DFT results

r2SCAN+rVV10 run on Re2PS4I2 (P-1), temperature: 300 finished: lattice thermal conductivity in r2SCAN with dispersion forces at 300 K in the best direction = 5.3 W/(m K), mean lattice thermal conductivity with one isotope of each element at 300 K by the Boltzmann equation in r2SCAN = 3.15 W/(m K), share of the heat-carrying phonons' scattering that is by four-phonon collisions at 300 K by the Boltzmann equation in r2SCAN = 12.0 %, free path beyond which half of the heat is carried at 300 K by the Boltzmann equation in r2SCAN = 25.6 nm
r²SCAN run on tetragonal lead thorium oxide (Pb3Th5O4) (P4/mmm) finished: energy of formation = -2.3 eV per atom
r²SCAN run on orthorhombic Ca3AgHClF3 (Imm2) finished: energy of formation = -2.6 eV per atom
r²SCAN run on triclinic calcium mercury oxide (Ca9Hg11O20) (P-1), (110) surface (remark: may be polar) finished: surface energy = 0.7 J/m²
HSE06 run on tetragonal Rb2BaGeTe4 (I-42m) finished: theoretical least direct gap = 1.49 eV
HSE06 run on orthorhombic (ClF2)(BF4) (Amm2) finished: theoretical band gap = 5.2 eV
r2SCAN+rVV10, with independent particles run on AgRh3As2Se6 (P1) finished: film's extinction coefficient k at 365 nm = 2.51, film's refractive index n at 365 nm = 3.15
r2SCAN+rVV10 run on rhombohedral lithium ruthenium hydride (Li4RuH6) (R-3c) finished: energy of formation = -0.5 eV per atom
HSE06 run on monoclinic ScOI (C2/m) finished: theoretical least direct gap = 3.31 eV
r2SCAN+rVV10 run on tetragonal lithium beryllium phosphide (LiBeP) (P4/nmm) finished: bulk modulus = 66 GPa
r²SCAN run on orthorhombic yttrium indium nitride (Y7In3N2) (Cmmm) finished: volume = 23 Å³ per atom
r2SCAN+rVV10 run on monoclinic Pb4MgSeS4 (C2/m) finished: shear modulus = 30 GPa, Young's modulus = 77 GPa
r2SCAN, quasi-harmonic to first order run on Nb2Ni (I4/mcm) finished: mean linear thermal expansion at 300 K by r2SCAN = 6.7 10⁻⁶/K, mean linear thermal expansion from 300 to 1000 K by r2SCAN = 7.1 10⁻⁶/K, mean Grüneisen parameter at 300 K by r2SCAN = 1.58, thermal pressure coefficient at 300 K by r2SCAN = 4.05 MPa/K
PBEsol run on rhombohedral V-W compound V3W (R-3m) finished: energy of formation = 0.0 eV per atom
r²SCAN run on cubic Pt-Cu-Au compound PtCu6Au (Fm-3m) finished: density = 12.61 g/cm³, energy above competing phases = -5 meV/atom, cohesive energy = 4.17 eV/atom, states at Fermi level = 0.22 per eV per atom
HSE06 run on hexagonal GaSiAsSe (P-6m2) finished: theoretical least direct gap = 1.77 eV
HSE06 run on orthorhombic Li2MgCrRe2B6P12 (Cmc21) finished: energy of formation = -0.5 eV per atom
r²SCAN run on monoclinic PbLa3Pd3AuO10 (Pm) finished: density = 8.29 g/cm³, energy above competing phases = 32 meV/atom, cohesive energy = 5.22 eV/atom
HSE06 run on monoclinic ordered Zr0.25Ti0.75O2 (Pc) (remark: without LO-TO splitting) finished: top optical phonon = 866 cm⁻¹
PBEsol run on TiMo2C2 (P-3m1) finished: bulk modulus = 288 GPa
r²SCAN run on hexagonal Hf-Fe-Co compound Hf2Fe3Co (P63/mmc) finished: density = 11.22 g/cm³, energy above competing phases = 28 meV/atom, cohesive energy = 5.50 eV/atom, states at Fermi level = 0.59 per eV per atom
r2SCAN+rVV10 run on orthorhombic potassium gallium antimonide (KGaSb4) (Pnma), temperature: 300 finished: lattice thermal conductivity in its best direction at 300 K by the Boltzmann equation in r2SCAN = 3.46 W/(m K), mean lattice thermal conductivity with one isotope of each element at 300 K by the Boltzmann equation in r2SCAN = 1.65 W/(m K), share of the heat-carrying phonons' scattering that is by four-phonon collisions at 300 K by the Boltzmann equation in r2SCAN = 11.1 %, free path beyond which half of the heat is carried at 300 K by the Boltzmann equation in r2SCAN = 18.0 nm, lattice thermal conductivity along a at 300 K by the Boltzmann equation in r2SCAN = 0.75 W/(m K), lattice thermal conductivity along b at 300 K by the Boltzmann equation in r2SCAN = 3.46 W/(m K)
r2SCAN+rVV10 run on tetragonal cesium mercury antimonide (CsHgSb) (I4/mmm) finished: energy of formation = -0.3 eV per atom
r2SCAN+rVV10 run on trigonal GeSe2 (P-3m1) finished: theoretical band gap = 0.0 eV [experimental value: GeSe2 (P21/c): band gap = 2.74 eV (at an unstated temperature)]
HSE06 run on hexagonal magnesium nitride (Mg3N2) (P63/mmc) finished: theoretical least direct gap = 2.51 eV [experimental value: Mg3N2 (anti-bixbyite, Ia-3): band gap = 2.8 eV]
Boltzmann transport at a constant relaxation time (r2SCAN's bands fitted to HSE06's, with spin-orbit coupling) run on marcasite-type RuP2, temperature: 600, bands: hse06, doping: 21 finished: Seebeck coefficient with 10²¹ electrons per cm³ at 600 K from the bands alone = -70 μV/K, conductivity mass with 10²¹ electrons per cm³ at 600 K = 0.73 mₑ, complexity factor with 10²¹ electrons per cm³ at 600 K = 2.1, peak power factor with electrons at 600 K for 10 fs = 21.5 μW/(cm K²), peak power factor with electrons at 600 K for 10 fs along the best axis = 26.7 μW/(cm K²), ratio of the best axis's peak power factor with electrons at 600 K to the worst axis's at that doping = 2.2
r2SCAN+rVV10 run on tetragonal gallium selenide (Ga2Se5) (I4/m), (310) surface finished: surface energy = 0.4 J/m²
a fit to the RPA's screening (on r2SCAN's bands) run on BaLa2ZnO5 (I4/mcm) finished: inverse range of the screening = 1.41 Å⁻¹
r²SCAN run on tetragonal vanadium molybdenum hydride (V2Mo2H) (P-4m2) finished: energy of formation = -0.1 eV per atom
r²SCAN run on C54 TiGe2 (Fddd) finished: density = 6.76 g/cm³, energy above competing phases = 48 meV/atom, cohesive energy = 4.54 eV/atom, states at Fermi level = 0.33 per eV per atom [experimental value: density = 6.69 g/cm³ (TiSi2 type, X-ray)]
HSE06 run on rhombohedral (NH4)2Pb2BiTe3F3 (R3m) finished: theoretical least direct gap = 1.74 eV
r²SCAN run on CsMgBr3 (Pm-3m), (210) surface finished: surface energy = 0.2 J/m²